crystal, space group, system, functional, remark, result, measured
Re2HfMoS4Se4, -, 2D form, DFT-LDA, doubtful, ionization potential 5.34 eV, -
A-type Y2O3, -, -, RPBE, doubtful: it includes the strain energy of another functional's geometry, energy relative to the R-3c structure 37.37 meV/atom, -
ordered HgS0.5Se0.5, P3m1, -, MS2, doubtful: it includes the strain energy of another functional's geometry, energy of formation -0.14 eV per atom, -
ordered InSbSe0.5Te2.5, Pm, -, PBE+D3(BJ), doubtful, density of states within about 0.2 eV of the Fermi level 0.128 states/eV per atom, -
BaPbSn2S6, P4/mmm, -, GGA-PBEsol, -, energy of formation -0.57 eV per atom, -
B3N2As, P63/mmc, on the lattice of B3N2P, HSE06 hybrid DFT, -, calculated smallest direct gap 0.255 eV, -
BaNiP, P213, -, GGA-PBE, -, energy of formation -0.83 eV per atom, -
Sr2CuWO6, I4/m, -, SevenNet-0 (machine-learned potential), -, volume 13.0 Å³ per atom, volume 12.40 Å³/atom (diffraction)
SiCO4, Cmmm, -, PBEsol+D3(BJ)-ATM, -, energy of formation -1.07 eV per atom, -
HgZnTe2, P-4m2, -3% biaxial strain in the (110) plane, PET-OMat-S (machine-learned potential), -, "energy relative to the unstrained cell 8.925 meV/atom; mean in-plane stress, positive in tension -1.490 GPa", -
Ti2B, Fd-3m, on the lattice of Ti2C, DFT-LDA, -, density of states within about 0.4 eV of the Fermi level 0.882 states/eV per atom, -
CaMgSi, P4/nmm, on the lattice of BaMgSi, HSE06 hybrid DFT, -, calculated band gap 0.43 eV, unstrained CaMgSi (Pnma): band gap 0.26 eV (photoemission)
hcp Sn, P63/mmc, -, SevenNet-0 (machine-learned potential), -, volume 28.0 Å³ per atom, Sn (I41/amd): volume 27.05 Å³/atom (diffraction)
Cu2Ti3TeP6O24, R3, "+3% biaxial strain in the (0001) plane, other dimensions held", PBE0+D3(BJ), -, calculated band gap 3.12 eV, -
In2GaSb3, Pm, +1.5% uniaxial strain along [001], PET-OMat-S (machine-learned potential), -, "energy relative to the unstrained cell 1.534 meV/atom; uniaxial stress, positive in tension 0.967 GPa", -
cubic BaSnO3, -, -, GW (G0W0@PBE), -, calculated band gap 2.16 eV, "band gap 2.95 eV (cubic perovskite, single crystal, optical transmission)"